First-principles data

Q: What does DFT (r2SCAN) give for orthorhombic Nb4Mo3Ru (space group Pmmm)?
A: The mass per unit volume is 9.59 g/cm3, the decomposition energy ΔE_d (compound minus competing phases) is 3 meV per atom, the cohesive energy per atom is 6.33 eV per atom and the DOS at the Fermi level is 0.54 per eV per atom.

Q: What does DFT (r2SCAN) give for hexagonal NaPd6Si4 (space group P-6m2)?
A: The B_0 is 155 GPa.

Task: estimate the r²SCAN+rVV10 result for tetragonal BaGaN (space group P4/nmm).
Answer: mass per unit volume 5.67 g/cm3, decomposition energy ΔE_d (compound minus competing phases) 106 meV per atom, cohesive energy per atom 3.99 eV per atom and DOS at the Fermi level 0.32 per eV per atom

Task: estimate the DFT (r2SCAN) result for tetragonal Ag2SiP2(001) surface (space group I-42d) (remark: perhaps lowered by a distortion).
Answer: E_surf 0.30 J/m^2

Task: estimate the DFT (r2SCAN) result for the (11-22) surface of Hf2ZnAl3 (space group P63/mmc).
Answer: WF 4.07 eV

Task: estimate the PET-MAD, by classical dynamics at 300 K result for TaRu7 (space group P-6m2) (temperature: 1600).
Answer: linear CTE at 300 K (MD, universal potential) 8.0 ×10⁻⁶ K⁻¹

Task: estimate the a hydrogen-like model (on r²SCAN's band mass) result for a P_i center in zinc-blende InSb (remark: a hydrogen-like estimate).
Answer: E_C − E_D 0.00 eV and min(E_T − E_V, E_C − E_T) for the deepest defect level 0.00 eV

Q: What does DFT (r2SCAN) give for monoclinic Sc15InTa16O64 (space group C2)?
A: The average volume per atom is 11.7 A^3/atom.

In the lab, Ag2CdSiS4 (Pmn21) shows a band gap of 2.56 eV (powder, diffuse reflectance).
Q: What does an optimally tuned hybrid with spin-orbit coupling give for tetragonal Ag2CdSiS4 (space group I-42m)?
A: The theoretical band gap is 2.55 eV.

Task: estimate the vdW-DF3-opt2 result for rhombohedral BiScSe3 (space group R3m).
Answer: mass per unit volume 6.23 g/cm3 and decomposition energy ΔE_d (compound minus competing phases) 42 meV per atom

Task: estimate the DFT (r2SCAN) result for tetragonal Ca2Ir(110) surface (space group I4/mcm).
Answer: E_surf 0.77 J/m^2

Q: What does r²SCAN+U give for monoclinic Li4Ni3Ti3O7(TeO6)(TeO3) (space group Cm)?
A: The formation energy from the elements is -2.13 eV per atom.

Q: What does r²SCAN+rVV10 give for orthorhombic BaZn2Si2O7(110) surface (space group Cmcm) (atoms: as cut)?
A: The E_vac − E_VBM (semilocal DFT) is 7.88 eV and the EA (semi-local DFT) is 3.93 eV.

Q: What does DFT (r2SCAN) give for hexagonal ErAgPb(20-21) surface (space group P-62m)?
A: The E_surf is 0.97 J/m^2.

Task: estimate the an optimally tuned hybrid (PBE-based) result for cubic TiSiO4 (space group F-43m).
Answer: theoretical E_g^dir − E_g (optimally tuned hybrid) 0.27 eV, tuned percentage of short-range HF exchange 31.5 % and Wannier function spread (tuning orbital) 1.48 Å²

Task: estimate the DFT (r2SCAN) result for monoclinic ScInS3 (space group C2/m).
Answer: theoretical smallest valence-to-conduction band separation at the same k-point 1.99 eV

Task: estimate the DFT (r2SCAN) result for orthorhombic Rb3Sn4 (space group Immm).
Answer: theoretical band gap 0.00 eV

Q: What does DFT (r2SCAN) give for trigonal Ca2H3Br (space group P-3m1)?
A: The ε_∞ (r2SCAN) is 4.38.

Q: What does r²SCAN+rVV10 give for orthorhombic K2P2S6 (space group Immm)?
A: The mass per unit volume is 2.19 g/cm3, the decomposition energy ΔE_d (compound minus competing phases) is -46 meV per atom and the cohesive energy per atom is 3.54 eV per atom.

Task: estimate the DFT (r2SCAN) result for tetragonal LaZn2PN4(103) surface (space group I-42m).
Answer: E_surf 1.69 J/m^2

Task: estimate the DFT (r2SCAN) result for orthorhombic Dy3Co3Cu(011) surface (space group Cmcm).
Answer: WF 2.95 eV

Task: estimate the DFT (r2SCAN) result for orthorhombic Rb2MnO4 (space group Pnma).
Answer: average volume per atom 18.3 A^3/atom

Q: What does hybrid DFT (HSE06) give for BaSnTeO6 (space group P312)?
A: The average volume per atom is 15.9 A^3/atom.

Q: What does r²SCAN+rVV10 give for orthorhombic ordered SbTe0.5Se2.5(100) surface (space group Cmcm)?
A: The E_surf is 0.16 J/m^2.